Simulation summary

1. MgY4Ag5 (P4/mmm): GGA-PBEsol D(E) averaged from about 0.4 eV below to about 0.4 eV above EF 0.750 states/eV per atom
2. Sc8Co3Au3Cu2 (I4/mmm): PET-OMat-S (machine-learned potential) isotropic aggregate VS 2.139 km s⁻¹, Debye temperature from elastic wave velocities 275.3 K
3. IrRhP4 (Pc): v2-sregTM electron band mass 1.25 m_e
4. intermetallic Mg4IrCu2, slab cut parallel to the (0001) plane, thickness: approx. 14 Å, indexing: ordered cell, substitution: Al for outermost Mg: vdW-DF-cx D(E) averaged from about 0.2 eV below to about 0.2 eV above EF 0.466 states/eV per atom
5. SbSe (P-3m1): SOGGA11-X (remark: doubtful) calculated max. energy gap near EF 0.529 eV, calculated highest occupied to lowest unoccupied eigenvalue gap 0.529 eV
6. intermetallic Nb5Mo4Ru (P4/mmm, tetragonal): GGA-PBEsol D(E) averaged from about 0.2 eV below to about 0.2 eV above EF 0.576 states/eV per atom
7. ε-Au3In, (001)-oriented surface, 20.5 Å slab: HSE (remark: doubtful: it includes the strain energy of another functional's geometry) surface energy σ 0.63 J/m²
8. intermetallic NiBi2 (Pa-3, cubic), (001)-oriented surface, 9.7 Å slab: rev-vdW-DF2 D(E) averaged from about 0.2 eV below to about 0.2 eV above EF 0.551 states/eV per atom
9. HfZr2Cr2N5 (C2/m): PBEsol+DMFT highest long-lived on-site d-electron moment in the paramagnetic (PM) phase 2.341 Bohr magnetons, maximum instantaneous local moment of a d shell 2.777 Bohr magnetons
10. orthorhombic bismuth chromite, Sb_Bi center, substituted fraction x = 1/8: DD-r²SCANH (remark: not the ground state; doubtful: the cells may differ in a second way, such as a distortion that only some of them made, so their differences needn't come from the stated change) calculated max. energy gap near EF 2.726 eV, calculated highest occupied to lowest unoccupied eigenvalue gap 2.726 eV; vs experiment: undoped BiCrO3 (monoclinic distorted perovskite, C2/c): band gap = 1.4 eV (powder, soft X-ray emission and absorption)
11. KNa2SbCl6 (R3, rhombohedral): DSH calculated max. energy gap near EF 6.038 eV, calculated highest occupied to lowest unoccupied eigenvalue gap 6.038 eV
12. WRh (P4/mmm), (101) surface, 11.2 Å film: MVS D(E) averaged from about 0.2 eV below to about 0.2 eV above EF 0.752 states/eV per atom
13. TaRu5Al4 (P-1), neutral Ru vacancy (next to 6 Al, 6 Ru and 2 Ta), 30-atom cell: r²SCAN D(E) averaged from about 0.4 eV below to about 0.4 eV above EF 0.516 states/eV per atom
14. nickel silicide (Ni5Si2) (Cccm, orthorhombic), neutral V_Si center, 28 atoms/cell: SCAN+rVV10 D(E) averaged from about 0.4 eV below to about 0.4 eV above EF 0.714 states/eV per atom
15. CdMg2S2Se (Cm, monoclinic): WC electron band mass 0.18 m_e
16. BaMgTe2O7 (Ama2, orthorhombic), Bi_Te center (4-fold site), substituted fraction x = 1/12: r²SCAN (remark: doubtful: the cell isn't fully relaxed) net spin magnetization integrated over the cell 1 Bohr magnetons, max. atomic spin moment ms 0.175 Bohr magnetons
17. rhodium platinum germanide (RhPtGe) (F-43m, cubic), (110)-oriented surface, 4.1 Å slab: LDA (remark: doubtful: it includes the strain energy of another functional's geometry) surface energy σ 2.03 J/m²
18. titanium nickel tin antimonide (Ti10NiSnSb4) (C2, monoclinic): HSE D(E) averaged from about 0.4 eV below to about 0.4 eV above EF 0.597 states/eV per atom
19. silica (Ama2, orthorhombic), S_O center (site 1 of 3), substituted fraction x = 1/32: HSE energy of substitution 3.71 eV
20. strontium nickel tin antimonide (Sr2Ni4SnSb3) (P-4m2, tetragonal), neutral Sn_Sr center, 30-atom supercell, referenced to the pure elements: PET-OMat-S (machine-learned potential) ΔEf 2.47 eV
21. tin zirconium niobium sulfide (SnZrNb2S8) (P3m1, trigonal), Al_Sn center, substituted fraction x = 1/4: r²SCAN+D3(BJ) D(E) averaged from about 0.4 eV below to about 0.4 eV above EF 0.410 states/eV per atom
22. calcium lanthanum hafnium oxide (CaLa2HfO6) (P21/c, monoclinic), (010)-oriented surface, 9.0 Å slab: HSE calculated Eg (direct) 4.549 eV
23. CeTeCl (P4/nmm, tetragonal): PBEsol+SOC D(E) averaged from about 0.2 eV below to about 0.2 eV above EF 2.925 states/eV per atom, max. atomic spin moment ms 0.879 Bohr magnetons, maximum absolute local orbital moment 1.037 Bohr magnetons
24. barium strontium silicide (BaSrSi) (F-43m, cubic): HSE calculated max. energy gap near EF 0.536 eV, calculated highest occupied to lowest unoccupied eigenvalue gap 0.536 eV
25. cubic perovskite BaMoO3 (Pm-3m), K substituting for Ba, 1 in 8: r²SCAN (remark: doubtful) energy of substitution 1.72 eV
26. CaY4Pt5 (P4/mmm), (101) surface, 10.2 Å film: r²SCAN mean nearest-neighbour distance 2.833 angstrom, slab thickness between the outermost nuclei 9.032 angstrom, minimum nearest-neighbour distance 2.753 angstrom
27. Cr3Ni12Zn (P4/mmm), Pd substituting for Ni (site 1 of 5), 8.33% Pd: r²SCAN a-axis lattice constant 3.567 angstrom, c lattice constant 14.18 angstrom, average bond length at the dopant site (12 nearest neighbors) 2.582 angstrom, lattice volume change on a per-atom basis 3.034 %
28. lanthanum palladium gallium germanide (La3PdGa3Ge2) (P-62m, hexagonal), Bi_Ge center, 16.7% Bi substitution: GGA-PBEsol D(E) averaged from about 0.4 eV below to about 0.4 eV above EF 0.461 states/eV per atom
29. LaAc (P4/mmm): r²SCAN Debye temperature from elastic wave velocities 122.5 K
30. beryllium zinc tin arsenide (BeZnSn2As4) (I-4, tetragonal), (100)-oriented surface, 14.3 Å slab: HISS+SOC calculated Eg (direct) 1.761 eV
31. Ba3La3As2PSe3 (Cm, monoclinic): GGA-PBEsol (remark: doubtful) mean clamped-ion dielectric constant 9.947, n∞ (orientational average) 3.154
32. intermetallic TaNb2W5 (I4/mmm, tetragonal), Sc_Ta center, substituted fraction x = 1/4: GGA-PBEsol energy of substitution 1.32 eV